Simulation summary

HSE06@PBE predicts that rock-salt silver monochloride (under uniaxial strain of -0.75% in the [110] direction) has a theoretical E_gap of 2.31 eV. In experiments on unstrained AgCl (Fm-3m), the band gap is 3.0 eV.

DFT (PBEsol) gives Bi2FeNiO6 in R3 (+1.5% uniaxial strain along [0001]) a magnetic moment of 0.40 μB/atom.

DFT (r2SCAN) predicts that GdLaPd4 in F-43m has a maximum site-projected spin moment of 6.837 μ_B.

LAK gives rhombohedral Al3As7Ga4 in R3m, No. 160 (R3m-type order, 29% pairs of dissimilar atoms) (remark: doubtful: it includes the strain energy of another functional's geometry) a heat of formation of -0.52 eV per atom.

DFT (PBE) gives Zr2SiGe in Pmmm a mean atomic volume of 18.9 Å^3/atom.

SCAN predicts that orthorhombic HgSeSnTe in Pmm2, No. 25 (under uniaxial strain of -2% in the [001] direction) has a mean atomic volume of 28.2 Å^3/atom.

PBE+D3(BJ) gives trigonal O8Re2Zr in P-3m1, No. 164 an average DOS within approximately ±0.4 eV of the Fermi level of 0.415 states/eV per atom.

DFT (PBEsol) predicts that orthorhombic Cs2Se3 in Cmc21, No. 36 (constrained to the Cs2Te3 lattice) has an effective mass of electrons of 0.59 m_0.

DFT (PBEsol) gives MnFeAs in P-62m a magnetic moment of 1.49 μB/atom.

DFT (PBE) gives Sc3La in Fm-3m a heat of formation of 0.10 eV per atom.

MACE-MPA-0 (machine-learned potential) predicts that rhombohedral CHfNV in R3m, No. 160 has a polycrystalline shear modulus in the Voigt-Reuss-Hill approximation of 133.0 GPa, a Young's modulus (Voigt–Reuss–Hill average) of 337.9 GPa, a C11 of 420.9 GPa, a C12 of 149.8 GPa, a C13 of 153.8 GPa and a C33 of 448.1 GPa.

r2SCAN0 gives B1 magnesium monosulfide (at a pressure of 10 GPa) a theoretical E_gap of 5.22 eV.

DFT (PBEsol) gives orthorhombic GeNi4Si3 in Cmc21, No. 36 an average DOS within approximately ±0.4 eV of the Fermi level of 0.276 states/eV per atom.

DFT (LDA) gives trigonal Al3B5N8 in P3m1, No. 156 (at a pressure of 2 GPa) an average DOS within approximately ±0.4 eV of the Fermi level of 0.177 states/eV per atom.

SevenNet-l3i5 (machine-learned potential) predicts that hexagonal CuLiNa2Se2 in P-6m2, No. 187 (remark: without LO-TO splitting) has a highest optical phonon frequency at Γ of 424 1/cm.

DFT (LDA) gives Sr2HfTiO6 in P4/mmm (at 8 GPa) an effective mass of electrons of 0.55 m_0.

DFT (PBE) gives monoclinic F2LiMn2N2 in Cm, No. 8 (+1% biaxial strain parallel to (001), zero out-of-plane strain) (remark: not the ground state; doubtful: the gap is so narrow that the bands may be inverted) a reciprocal of the direction-averaged inverse hole effective mass of 6.407 m_0.

rev-vdW-DF2 predicts that ZrN in P63/mmc has an average DOS within approximately ±0.2 eV of the Fermi level of 0.275 states/eV per atom.

DFT (PBEsol) predicts that tetragonal Co6MnPt in P4/mmm, No. 123 ((100) in-plane biaxial strain of +0.75%) has a c of 7.111 Å, a crystallographic density Dx of 11.26 g/cm^3, a mean nearest-neighbour (NN) spacing of 2.463 Å, a distance from cobalt to the closest atom in its first coordination shell of 2.448 Å, a distance from Co to its farthest first-shell neighbor of 2.568 Å and an out-of-plane strain normal to (100) of -0.637 %.

PET-OMat-S (machine-learned potential) gives tetragonal Al2RbZn2 in I4/mmm, No. 139 (remark: doubtful: it relaxed to a cell whose proportions differ from the given one's by over 8%) a wavenumber of the lowest-lying optical phonon at the Brillouin zone centre (negative if imaginary) of 37.51 1/cm.

DFT (PBEsol) predicts that Au2In3Sn in R3m (+1.5% uniaxial strain along [1-100]) has an average Poisson strain of -0.551 %.

DFT (PBE) gives tetragonal Cs2GeI6Pb in P4/mmm, No. 123 (at a pressure of 3 GPa) a ΔV/V of -12.76 %.

DFT (PBEsol) predicts that rhombohedral AlGa3O6 in R3, No. 146 (under uniaxial strain of +0.75% in the [0001] direction) has a mean atomic volume of 9.5 Å^3/atom.

DFT (LDA) gives hexagonal manganese bismuthide in P63/mmc, No. 194 a mean atomic volume of 20.4 Å^3/atom.